Simulation summary

Crystal & Symmetry & Case & Theory & Remark & Result & experimental value \\
\hline
ordered Hg$_{0.5}$Zn$_{0.5}$S$_{0.5}$Te$_{0.5}$ & P3m1 & at 4.5 GPa & DFT (PBEsol) & - & cell length a 4.032 Å; unit cell dimension c 6.965 Å; theoretical density 7.208 g/cm3; average nearest-neighbor distance 2.451 Å; distance from tellurium to the closest atom in its first coordination shell 2.574 Å; longest Te–neighbour distance in the first coordination sphere 2.715 Å & - \\
ordered LiTa$_{0.5}$Nb$_{0.5}$O$_{3}$ & R3 & -2% biaxial strain in the (0001) plane & SevenNet-l3i5+D3(BJ) (machine-learned potential) & - & E$_{strain}$ 5.723 meV atom⁻¹; average in-plane stress (tensile positive) -4.358 GPa & - \\
ordered Zr$_{0.25}$Ti$_{0.75}$N & I4/mmm & - & DFT (PBEsol) & - & heat of formation -1.89 eV/atom & - \\
dhcp Al & P6$_{3}$/mmc & - & DFT-LDA & - & near-Fermi-level density of states (DOS, window half-width ≈ 0.2 eV) 0.392 states/eV per atom; total energy with respect to the face-centered cubic phase 15.27 meV atom⁻¹ & - \\
rhombohedral TiBaO$_{3}$ & - & +0.8% uniaxial strain along [0001] & DFT (PBE) & - & calculated VBM–CBM gap 2.68 eV & unstrained TiBaO3 (tetragonal perovskite): band gap = 3.2 eV (approximate value) \\
WZrK$_{2}$Cl$_{6}$ & P$\bar{3}$m1 & - & r2SCAN meta-GGA & - & calculated minimum direct band gap 0.540 eV & - \\
SnAu$_{2}$ & P6$_{3}$/mmc & - & r2SCAN meta-GGA & doubtful: it includes the strain energy of another functional's geometry & heat of formation 0.04 eV/atom & - \\
HfSe$_{2}$ & P6$_{3}$/mmc & - & rev-vdW-DF2 & without LO-TO splitting & highest Γ-point phonon frequency 227 cm-1 & - \\
ordered Ba$_{0.5}$Ca$_{0.5}$ZrO$_{3}$ & P4/mmm & - & DFT (PBEsol) & - & calculated VBM–CBM gap 3.22 eV & - \\
W$_{5}$Nb & Cmmm & at 6 GPa & DFT (PBEsol) & - & V/N 15.6 Å^3/atom & - \\
ZnS & P63/mmc & - & DFT-LDA & doubtful: the gap is so narrow that the bands may be crossed or inverted & calculated minimum direct band gap 1.619 eV & ZnS (zincblende, F-43m): band gap = 3.66 eV (300 K) \\
β-Si$_{3}$N$_{4}$ & - & +0.8% biaxial strain in the (11-20) plane & DFT (PBEsol) & - & lowest zone-center optical phonon frequency (negative if imaginary) 172.5 cm-1; average ε$_{∞}$ 4.334 & unstrained Si3N4 (P63/m): electronic permittivity = 4 \\
brookite TiO2 & Pbca & +0.8% biaxial strain in the (010) plane & DFT (PBEsol) & - & longest O–neighbour distance in the first coordination sphere 2.062 Å; out-of-plane strain normal to (010) -0.904 % & - \\
AlRbO$_{2}$ & Fd$\bar{3}$m & +2.4% biaxial strain in the (001) plane, other dimensions held & HSE06@PBE & - & calculated minimum direct band gap 4.839 eV & - \\
ordered CuInS$_{1.5}$Se$_{0.5}$ & C2 & -0.5% biaxial strain in the (001) plane & DFT (PBEsol) & - & E$_{strain}$ 0.361 meV atom⁻¹; average in-plane stress (tensile positive) -0.475 GPa & - \\
Pb$_{2}$Co$_{3}$S$_{2}$ & R$\bar{3}$m & - & DFT (PBEsol) & - & near-Fermi-level density of states (DOS, window half-width ≈ 0.2 eV) 0.597 states/eV per atom; spin polarisation in the vicinity of the Fermi level 42.27 %; largest atomic spin magnetic moment 0.325 μ_B & - \\
MnRhNiGe & F-43m & - & DFT (PBEsol) & - & V/N 12.8 Å^3/atom & - \\
A15 GaV$_{3}$ & - & - & DFT (PBE) & - & near-Fermi-level density of states (DOS, window half-width ≈ 0.2 eV) 1.836 states/eV per atom; largest atomic spin magnetic moment 0.000 μ_B & - \\
InAu$_{2}$Sb & P4/mmm & - & DFT (PBE) & - & average electron speed at the Fermi level 8.939 10⁵ m/s & - \\
ZnCdCaO$_{3}$ & P3m1 & -1.5% biaxial strain in the (0001) plane & SevenNet-l3i5 (machine-learned potential) & - & E$_{strain}$ 2.558 meV atom⁻¹; average in-plane stress (tensile positive) -1.768 GPa & - \\
CuNi$_{2}$Co & P3m1 & - & MACE-MPA-0 (machine-learned potential) & - & lowest zone-center optical phonon frequency (negative if imaginary) 84.92 cm-1 & - \\
ordered Ba$_{0.5}$Sr$_{0.5}$HfO$_{3}$ & Cmmm & -0.75% uniaxial strain along [100] & DFT (PBEsol) & - & E$_{strain}$ 0.758 meV atom⁻¹; axial stress under uniaxial loading (tensile positive) -2.135 GPa & - \\
Sr$_{3}$Si$_{2}$P$_{4}$ & C2/c & - & DFT (PBEsol) & - & CBM effective mass 0.39 m0 & - \\
CGe$_{4}$Si$_{7}$ & Cm & - & SevenNet-0 (machine-learned potential) & - & V/N 19.4 Å^3/atom & - \\
GaAlSc$_{4}$N$_{6}$ & C2/m & - & LDA (VWN) & - & CBM effective mass 0.34 m0 & - \\
MgO2 & R-3m & - & DFT (PBE) & - & V/N 10.3 Å^3/atom & - \\
ordered Mo$_{0.5}$W$_{0.5}$Te$_{2}$ & C2/m & -0.5% uniaxial strain along [010] & rVV10 & - & longest Mo–neighbour distance in the first coordination sphere 2.770 Å & - \\
HfWO4 & Cmmm & -1.5% biaxial strain in the (001) plane & PET-OMAD-S (machine-learned potential) & - & V/N 11.7 Å^3/atom & - \\
ordered HgSe$_{0.5}$Te$_{0.5}$ & P3m1 & +1% uniaxial strain along [11-20] & HSE06 hybrid DFT & doubtful: the gap is so narrow that the bands may be crossed or inverted & calculated VBM–CBM gap 0.05 eV & - \\
Ni$_{2}$CoCu$_{3}$P$_{3}$ & Amm2 & -1% biaxial strain in the (010) plane & vdW-DF-C09 & - & V/N 11.5 Å^3/atom & - \\
ZrSi$_{2}$O$_{6}$ & C222 & - & CHGNet 0.3.0 (machine-learned potential) & - & V/N 17.6 Å^3/atom & - \\
ordered SnTe$_{0.5}$S$_{0.5}$ & P4/mmm & on the lattice of Pb2TeS & r2SCAN meta-GGA & - & G$_{Hill}$ 25.49 GPa; E$_{Hill}$ 61.47 GPa; elastic stiffness constant C$_{11}$ 68.00 GPa; elastic stiffness constant C$_{12}$ 30.62 GPa; elastic stiffness constant C$_{13}$ 6.62 GPa; elastic stiffness constant C$_{33}$ 89.74 GPa & - \\